C2MoZr [P-6m2] by PBEsol => Debye temperature ΘD from the average sound velocity 643.5 K
HInO2 [Pmn21] by PBEsol => Debye temperature ΘD from the average sound velocity 507.1 K
AuPt [P4/mmm] by PBE => Debye temperature ΘD from the average sound velocity 177.3 K
alpha-Ca by r2SCAN => Debye temperature ΘD from the average sound velocity 228.1 K [experiment: Debye temperature = 230 K (fcc)]
MgPd [P4/mmm] by PBEsol => Debye temperature ΘD from the average sound velocity 327.2 K
NaYSe2 [R-3m] by PBEsol => Debye temperature ΘD from the average sound velocity 275.0 K
P2Pd2Sr [Fmmm] by PBEsol => Debye temperature ΘD from the average sound velocity 367.3 K [experiment: P2Pd2Sr (I4/mmm): Debye temperature = 302 K (single crystal, calorimetric, relaxation calorimetry)]
PdPtSn2 [P-3m1] by r2SCAN => Debye temperature ΘD from the average sound velocity 232.5 K
NiAs-type AsCo by PBEsol => Debye temperature ΘD from the average sound velocity 442.5 K [experiment: AsCo (orthorhombic MnP-type, Pnma): Debye temperature = 397 K (single crystal, calorimetric, heat capacity)]
BeCdTe3Zn [P3m1] by PBEsol => Debye temperature ΘD from the average sound velocity 215.7 K
RuTaVW [F-43m] by r2SCAN => Debye temperature ΘD from the average sound velocity 374.9 K
Hf [Fm-3m] by PET-OMAD-S (machine-learned potential) => Debye temperature ΘD from the average sound velocity 178.2 K [experiment: Hf (phase not stated): Debye temperature = 252 K (low-temperature limit, approximate)]
fcc Ir by r2SCAN => Debye temperature ΘD from the average sound velocity 448.2 K [experiment: Debye temperature = 425 K (fcc, 0 K)]
Ba3CdF8 [Pm-3m] by PET-OMAD-S (machine-learned potential) => Debye temperature ΘD from the average sound velocity 254.6 K
MgPbSe2 [R-3m] by PBEsol => Debye temperature ΘD from the average sound velocity 246.0 K
TiHfC2 [P4/mmm] by PBEsol => Debye temperature ΘD from the average sound velocity 659.0 K
N2TaV [P-6m2] by r2SCAN => Debye temperature ΘD from the average sound velocity 680.0 K
AgNO3 [R-3c] by PBEsol => Debye temperature ΘD from the average sound velocity 216.1 K
CHfNZr [P4/mmm] by PBEsol => Debye temperature ΘD from the average sound velocity 625.0 K
AlB6Ta2 [R-3m] by PET-OMAD-S (machine-learned potential) => Debye temperature ΘD from the average sound velocity 660.0 K
Hg4STe3 [P-43m] by PBEsol => Debye temperature ΘD from the average sound velocity 127.5 K
chalcopyrite GaLiSe2 by PBEsol => Debye temperature ΘD from the average sound velocity 234.8 K
Co2MoRu [P4/mmm] by PBEsol => Debye temperature ΘD from the average sound velocity 569.4 K
Si3Sn [P3m1], (0001) biaxial strain, ε = -0.8% by PBEsol => Debye temperature ΘD from the average sound velocity 388.7 K